## In₃GeO₆ [Cmc2₁]
r²SCAN results
bulk modulus B_0: 143 GPa

## TaFePd6 [P4/mmm]
r²SCAN results
bulk modulus B_0: 200 GPa

## CaMg2As2 [P-3m1]
r²SCAN results
bulk modulus B_0: 55 GPa

## RhMn₂Te₆ [P3̄1m]
r²SCAN results
bulk modulus B_0: 31 GPa

## ordered MgTe₀.₇₅Se₀.₂₅ [Pm3̄m]
r²SCAN results
bulk modulus B_0: 53 GPa

## RbK2SmV2O8 [P-3m1]
r²SCAN results
bulk modulus B_0: 48 GPa

## AlMo₃V₄ [P4/mmm]
PBEsol results
bulk modulus B_0: 217 GPa

## Zr3Pd4 [R-3]
r2SCAN+rVV10 results
bulk modulus B_0: 162 GPa

## DyNiSn4 [Cmmm]
r²SCAN results
bulk modulus B_0: 73 GPa

## indium tellurate [P321]
r²SCAN results
bulk modulus B_0: 165 GPa

## Ti₄MgN₂ [Cmcm]
r²SCAN results
bulk modulus B_0: 154 GPa

## Ir₅RhV₂ [P4/mmm]
r²SCAN results
bulk modulus B_0: 337 GPa

## Y6Cu2Ag [Immm]
r²SCAN results
bulk modulus B_0: 55 GPa

## WPd4 [R-3m]
r2SCAN+rVV10 results
bulk modulus B_0: 221 GPa

## AlNb₃N [Cmcm]
r²SCAN results
bulk modulus B_0: 208 GPa

## Nb₇TaLi₈O₂₄ [R3]
r²SCAN results
bulk modulus B_0: 91 GPa

## InPd₂Ho₂ [P4/mbm]
r²SCAN results
bulk modulus B_0: 96 GPa

## Nd2Hf2O7 [Fd-3m]
r²SCAN results
bulk modulus B_0: 181 GPa

## Th₄AuSe₃ [I4/mmm]
r2SCAN+rVV10 results
bulk modulus B_0: 105 GPa

## barium orthogermanate [I4/mmm]
r2SCAN+U results
bulk modulus B_0: 103 GPa

## Be₂PtMn [Fm3̄m]
r²SCAN results
bulk modulus B_0: 168 GPa

## In₅KS₇ [P2₁/m]
r²SCAN results
bulk modulus B_0: 43 GPa

## ordered InSb₀.₂₅P₀.₇₅ [Amm2]
r2SCAN+rVV10 results
bulk modulus B_0: 62 GPa

## HfTlF₅ [P2₁/c]
r²SCAN results
bulk modulus B_0: 53 GPa

## MgVSi2O6 [C2/c]
r2SCAN+U results
bulk modulus B_0: 127 GPa

## FeNi₂SbO₆ [R3]
r²SCAN results
bulk modulus B_0: 200 GPa

## AlMg₈ [I4/mmm]
r2SCAN+rVV10 results
bulk modulus B_0: 43 GPa

## Ti₅Ni₃Li₄O₁₆ [P1]
r2SCAN+U+rVV10 results
bulk modulus B_0: 132 GPa

## Pb₂AlHf₅ [I4/mcm]
r²SCAN results
bulk modulus B_0: 117 GPa

## perovskite PdLaO₃
r2SCAN+rVV10 results
bulk modulus B_0: 180 GPa

## AlTi₂N MAX phase
r2SCAN+rVV10 results
bulk modulus B_0: 171 GPa
experiment: bulk modulus 169 GPa (powder, synchrotron X-ray diffraction in a diamond anvil cell to about 50 GPa)

## Nb6Ni6Zn [R-3m]
r²SCAN results
bulk modulus B_0: 204 GPa